First-principles data

hexagonal Ti4PbSiN2 (No. 187) | r2SCAN+SOC | density of states within about 0.2 eV of the Fermi level 0.653 states/eV per atom
rhombohedral PdPt3GeSi3 (No. 160) | r2SCAN-L | density of states within about 0.2 eV of the Fermi level 0.189 states/eV per atom
C15 ZrFe2, -0.5% (001) biaxial strain | AM05 | density of states within about 0.2 eV of the Fermi level 0.875 states/eV per atom | spin polarisation near the Fermi level -15.45 % | largest spin moment on one atom 1.688 μB; vs experiment: unstrained ZrFe2 (MgCu2 type, Fd-3m): ordered moment = 1.56 μB (for Fe)
tetragonal ordered PtGe0.5Si0.5 (No. 129) | mBEEF | density of states within about 0.2 eV of the Fermi level 0.172 states/eV per atom
tetragonal Sn3Pb (No. 122) | rVV10 (remark: doubtful: the k-mesh, or the interpolation on it, may be too coarse) | density of states within about 0.2 eV of the Fermi level 0.555 states/eV per atom
tetragonal MgZr3Pt2 (No. 123) | r2SCAN meta-GGA | density of states within about 0.2 eV of the Fermi level 0.875 states/eV per atom | shear modulus (Hill average) 33.29 GPa | Young's modulus (Hill average) 91.81 GPa | elastic constant C11 170.7 GPa | elastic constant C12 132.1 GPa | elastic constant C13 99.99 GPa
Nb6AgAu3 (Amm2) | vdW-DF2 | density of states within about 0.2 eV of the Fermi level 0.751 states/eV per atom
tetragonal NbGe2 (No. 139), -0.75% (001) biaxial strain | vdW-DF2 | density of states within about 0.2 eV of the Fermi level 0.368 states/eV per atom | mean Fermi velocity 6.157 10⁵ m/s | energy relative to the unstrained cell 1.594 meV/atom | mean in-plane stress, positive in tension -1.811 GPa
tetragonal Zr2WAl (No. 123) | r2SCAN meta-GGA | density of states within about 0.2 eV of the Fermi level 0.529 states/eV per atom | mean Fermi velocity 4.641 10⁵ m/s | shear modulus (Hill average) 60.40 GPa | Young's modulus (Hill average) 157.5 GPa | elastic constant C11 212.7 GPa | elastic constant C12 106.7 GPa
monoclinic Zr2Al2C3 (No. 12) | LAK | density of states within about 0.2 eV of the Fermi level 0.284 states/eV per atom
monoclinic Cd2Pb2Sb3P (No. 5) | WC | density of states within about 0.2 eV of the Fermi level 0.112 states/eV per atom
trigonal Na2MoF6 (No. 162), +0.75% (10-10) biaxial strain | DFT (PBEsol) | density of states within about 0.2 eV of the Fermi level 0.880 states/eV per atom | spin polarisation near the Fermi level 100 % | largest spin moment on one atom 1.688 μB
rhombohedral AgCu (No. 166), ε = +1.5% along [0001], all other strain components zero | DFT-LDA | density of states within about 0.2 eV of the Fermi level 0.291 states/eV per atom | mean Fermi velocity 12.12 10⁵ m/s
orthorhombic Ta5Mn (No. 65), -4.5% (001) biaxial strain | r2SCAN meta-GGA | density of states within about 0.2 eV of the Fermi level 0.935 states/eV per atom | energy relative to the unstrained cell 70.08 meV/atom | mean in-plane stress, positive in tension -15.54 GPa
tetragonal TaCo2Al5 (No. 139) | r2SCAN meta-GGA | density of states within about 0.2 eV of the Fermi level 0.161 states/eV per atom
tetragonal TiCo2Sn (No. 123) | HSE06 hybrid DFT (remark: doubtful) | density of states within about 0.2 eV of the Fermi level 0.149 states/eV per atom | spin polarisation near the Fermi level 59.60 % | largest spin moment on one atom 1.536 μB; vs experiment: TiCo2Sn (Fm-3m): ordered moment = 1.03 μB (for Co, Moment per Co)
tetragonal Pd5SnTe2 (No. 139), +2% (001) biaxial strain | r2SCAN+D3(BJ) | density of states within about 0.2 eV of the Fermi level 0.453 states/eV per atom | energy relative to the unstrained cell 5.235 meV/atom | mean in-plane stress, positive in tension 1.777 GPa
cubic FeIrNiGa (No. 216) | r2SCAN meta-GGA | density of states within about 0.2 eV of the Fermi level 0.870 states/eV per atom | mean Fermi velocity 2.869 10⁵ m/s | spin polarisation near the Fermi level -57.20 % | largest spin moment on one atom 3.246 μB
hexagonal Hf3RhMn2Al3 (No. 189) | LDA+SOC | density of states within about 0.2 eV of the Fermi level 0.889 states/eV per atom | largest spin moment on one atom 1.332 μB | largest orbital moment on one atom, in size 0.011 μB
tetragonal Hf5MoCo4 (No. 123), [100], [001] shear strain component = +3% | DFT (PBEsol) | density of states within about 0.2 eV of the Fermi level 0.914 states/eV per atom | spin polarisation near the Fermi level 1.43 % | largest spin moment on one atom 0.632 μB | energy relative to the unstrained cell 2.375 meV/atom | shear stress 1.653 GPa
tetragonal Ni2CuIn (No. 123) | SCAN+rVV10 | density of states within about 0.2 eV of the Fermi level 0.337 states/eV per atom
tetragonal BaV2HfO6 (No. 123) | DFT (PBEsol) | density of states within about 0.2 eV of the Fermi level 0.401 states/eV per atom | spin polarisation near the Fermi level 72.46 % | largest spin moment on one atom 1.556 μB
tetragonal Ni5InP (No. 123) | r2SCAN+rVV10 | density of states within about 0.2 eV of the Fermi level 0.213 states/eV per atom
tetragonal Rh4CuAl5 (No. 123), +1.2% (001) biaxial strain | HSEsol (remark: doubtful) | density of states within about 0.2 eV of the Fermi level 0.162 states/eV per atom